Compound	Symmetry	Case	Theory	Remark	Highest zone-center phonon [cm-1]	measured
Ge3N4	P31c	at 8 GPa	PET-MAD-S 1.6 (machine-learned potential)	without LO-TO splitting	936	Ge3N4 (Fd-3m) at ambient pressure: highest zone-centre phonon 856 cm⁻¹ (powder, Raman spectroscopy)
L12 FePt3	Pm-3m	-	CHGNet 0.3.0 (machine-learned potential)	not the ground state; without LO-TO splitting	148	-
Al6PAs5	Pm	-	PET-OMat-S (machine-learned potential)	without LO-TO splitting	406	-
ZnTe	F-43m	-	PET-OMat-S (machine-learned potential)	without LO-TO splitting	166	highest zone-centre phonon 177 cm⁻¹ (zinc blende, single crystal, 300 K, off-resonance Raman)
CsCl-type HfRu	-	-	MACE-MPA-0 (machine-learned potential)	without LO-TO splitting	146	-
cubic perovskite YAlO3	Pm-3m	-	MACE-MPA-0 (machine-learned potential)	without LO-TO splitting	745	-
HP3-SiS2	-	(001) in-plane biaxial strain of -0.8%	PET-OMAD-S (machine-learned potential)	without LO-TO splitting	538	unstrained SiS2 (bulk chain structure of edge-sharing tetrahedra, Ibam): highest zone-centre phonon 630 cm⁻¹ (Raman)
PdNi	P-6m2	-	EAM (force field)	without LO-TO splitting	248	-